When trigonal Co3Pd2Fe3 (P3m1, #156) is calculated with HSE06 (remark: doubtful: it includes the strain energy of another functional's geometry), the ΔEf is -0.1 eV atom⁻¹.
We ran HSE06 on tetragonal W3Si2 (P4/mbm, #127) and found that its density of states N(E) averaged over approximately EF ± 0.2 eV is 0.347 states/eV per atom.
When tetragonal Sn2Ge2SSe3 (I4/mmm, #139) (pressure: 3 GPa) is calculated with MACE-MPA-0 (machine-learned potential), the atomic volume is 23 Å³ per atom.
When orthorhombic titanium triselenide (Cmcm, #63) is calculated with GFN1-xTB (tight binding), the atomic volume is 19 Å³ per atom.
We ran PBEsol on NiZnAs (F-43m) and found that its C44 is 35.06 GPa, its isotropic Poisson ratio (VRH) is 0.384, its longitudinal acoustic velocity (polycrystalline average) is 4.742 km/s, its transverse wave speed cT in a polycrystalline solid is 2.056 km/s and its θD from elastic constants is 282.6 K.
When hexagonal CdWN2 (P6_3/mmc, #194) (with the lattice vectors of ZnWN2) is calculated with PBEsol, the C13 is 341.5 GPa, the C33 is 715.1 GPa, the C44 is 153.2 GPa, the isotropic Poisson ratio (VRH) is 0.341, the longitudinal acoustic velocity (polycrystalline average) is 7.003 km/s and the transverse wave speed cT in a polycrystalline solid is 3.437 km/s.
When tetragonal Ti2Co4GaAl (P4/mmm, #123) (P4/mmm chemical order, 100% hetero-pairs) is calculated with r2SCAN, the theoretical energy band gap is 0.0 eV.
When zinc silicate-II (-3% uniaxial deformation along [001], cell otherwise fixed) is calculated with LDA, the theoretical energy band gap is 3.0 eV. Measurements on unstrained Zn2SiO4 (willemite, R-3) find a band gap of 5.4 eV.
When cubic Sn3As4 (P-43m, #215) (pressure: 1 GPa) is calculated with LDA, the atomic volume is 26 Å³ per atom.
When cubic LiGaC4N4 (P-43m, #215) is calculated with WC, the reciprocal of the direction-averaged inverse hole effective mass is 3.323 m_0, the Hill-averaged shear modulus GH is 2.99 GPa, the Young's modulus (Voigt–Reuss–Hill average) is 8.63 GPa, the C11 is 27.96 GPa and the C12 is 24.97 GPa.
When tetragonal Hf2Cu2PbSiAs2 (P-4m2, #115) (with the lattice vectors of Hf2Cu2GeSiAs2) is calculated with r2SCAN, the C33 is 219.4 GPa, the C44 is 74.08 GPa, the isotropic Poisson ratio (VRH) is 0.284, the longitudinal acoustic velocity (polycrystalline average) is 5.007 km/s, the transverse wave speed cT in a polycrystalline solid is 2.752 km/s and the θD from elastic constants is 361.7 K.
When tetragonal Sc4Zr2Al2SiC (I4/mmm, #139) (-2.4% strain applied along the [100] axis) is calculated with PBEsol, the atomic volume is 20 Å³ per atom.
We ran HSE06 on hexagonal In2SbAs (P-6m2, #187) (pressure: 2 GPa) and found that its theoretical energy band gap is 0.0 eV. In experiments on InAs0.50Sb0.50 (alloy, zinc blende, F-43m), the band gap is 0.11 eV (film, 5 K, magneto-infrared transmission).
When rhombohedral Ag3InSnBi (R3, #146) is calculated with LDA, the density of states N(E) averaged over approximately EF ± 0.2 eV is 0.358 states/eV per atom.
We ran PBEsol on Ti3HfMn4 (Fmmm) and found that its spin polarization around the Fermi energy is -43.93 % and its maximum site-projected spin moment is 0.943 Bohr magnetons.
When monoclinic Fe2Pt2MnNi2 (C2/m, #12) is calculated with PET-OMat-S (machine-learned potential), the atomic volume is 12 Å³ per atom.
When monoclinic CuAgGeS3 (Cm, #8) (-2.25% biaxial strain in (001), no Poisson relaxation) is calculated with PBEsol, the strain-induced change in total energy is 10.90 meV/atom and the mean in-plane stress (negative in compression) is -3.975 GPa.
When rhombohedral Rb4AgH5 (R-3m, #166) is calculated with PBEsol, the atomic volume is 21 Å³ per atom.
When tetragonal Rb2AgHoF6 (I4/m, #87) is calculated with PBEsol, the maximum site-projected spin moment is 3.829 Bohr magnetons.
We ran r2SCAN on D019 MoCo3 (P6_3/mmc, #194) (under biaxial strain of -0.5% in the (0001) plane) and found that its net magnetic moment μ is 0.4 μB per atom.
We ran vdW-DF2 on ZrW2HfC4 (C2/m) and found that its atomic volume is 12 Å³ per atom.
We ran MS-PBEl on tetragonal Cr5Mo4Fe (P4/mmm, #123) (remark: doubtful: it includes the strain energy of another functional's geometry) and found that its ΔEf is 0.2 eV atom⁻¹.
We ran r2SCAN+D3(BJ) on monoclinic selenium (C2/c, #15) (under biaxial strain of -0.5% in the (001) plane) and found that its reciprocal of the direction-averaged inverse hole effective mass is 1.456 m_0, its strain-induced change in total energy is 0.162 meV/atom and its mean in-plane stress (negative in compression) is -0.127 GPa. Experiment gives unstrained Se (trigonal, P3121) a hole mass of 1.4 m_e (density-of-states).
When tetragonal CrPd2Rh (P4/mmm, #123) is calculated with PET-OMat-S (machine-learned potential), the Hill-averaged shear modulus GH is 89.20 GPa, the Young's modulus (Voigt–Reuss–Hill average) is 225.6 GPa, the C11 is 234.7 GPa, the C12 is 122.9 GPa, the C13 is 119.7 GPa and the C33 is 242.0 GPa.